HISS+SOC run on tetragonal BeGaAlTe4 [I-4], ε_biax = +1.6% in the (001) plane, all other strains zero (remark: without LO-TO splitting) finished: highest-frequency Γ mode without LO–TO splitting = 444 cm^-1
r2SCAN+SOC run on Mg2LaCdP3 [P63/mmc] finished: enthalpy of formation = -0.95 eV per atom
DFT-LDA run on tetragonal Ta4Nb2Mo5W [I4/mmm] (remark: doubtful: it includes the strain energy of another functional's geometry) finished: mixing energy relative to Ta2NbMo3 and Ta2NbW3 in the P4/mmm structure = 0.788 meV atom⁻¹
DFT-LDA run on LaCuIn2Si [Imm2] (remark: doubtful: it includes the strain energy of another functional's geometry) finished: enthalpy of formation = -0.30 eV per atom
WC run on Bi2ScAlO6 [R3] finished: enthalpy of formation = -2.28 eV per atom
DFT (PBEsol) run on YAgCuIn [F-43m] finished: mean density of states in a window of roughly ±0.2 eV centred on EF = 0.352 states/eV per atom, mean Fermi velocity ⟨vF⟩ = 7.090 10⁵ m/s, G_Hill = 32.26 GPa, Hill-averaged Young's modulus = 86.81 GPa, C11 = 121.4 GPa, C12 = 79.79 GPa
PET-OMat-S (machine-learned potential) run on Y2CoPtC [P4/mmm] (remark: without LO-TO splitting) finished: highest-frequency Γ mode without LO–TO splitting = 826 cm^-1
SevenNet-l3i5 (machine-learned potential) run on Pb5STe4 [C2/m] finished: volume = 33.5 A^3/atom
DFT (PBEsol) run on columbite titanium(IV) oxide, uniaxial [010] strain of -1.2% finished: volume = 10.1 A^3/atom; vs measured: unstrained TiO2 (P42/mnm): volume = 10.40 Å³/atom (diffraction)
HSE06 hybrid DFT run on tetragonal WRu2Ni [P4/mmm], uniaxial [001] strain of -1% finished: mean density of states in a window of roughly ±0.2 eV centred on EF = 0.336 states/eV per atom, mean Fermi velocity ⟨vF⟩ = 7.119 10⁵ m/s, E_strain = 1.136 meV atom⁻¹, σ (uniaxial, tension positive) = -2.659 GPa
PET-OMat-S (machine-learned potential) run on monoclinic PbMg2CdZn2Se6 [Cm] finished: Debye temperature from elastic wave velocities = 188.2 K
DFT (PBEsol) run on rocksalt stannous telluride, under biaxial strain of +1% in the (111) plane (remark: doubtful: the k-mesh, or the interpolation on it, may be too coarse; without LO-TO splitting) finished: highest-frequency Γ mode without LO–TO splitting = 30 cm^-1; vs measured: unstrained SnTe (rock salt, Fm-3m): zone-centre TO phonon = 3.2 meV, or 25.8 cm⁻¹ (4 K)